We ran HSE06 hybrid DFT on orthorhombic K3AlP2 [Ibam] and found that its mean atomic volume is 29 Å³/atom. When K3AlP2 (P-1) is measured, the volume is 29.67 Å³/atom (diffraction).

We ran rVV10 on monoclinic In4SSe [C2/m] and found that its mean atomic volume is 29 Å³/atom.

When Ti3Al2 [R-3m] is calculated with DFT-LDA (remark: doubtful), the mean atomic volume is 16 Å³/atom.

We ran PBEsol+U on tetragonal HfZrRh2As2 [P-4m2] and found that its mean atomic volume is 18 Å³/atom.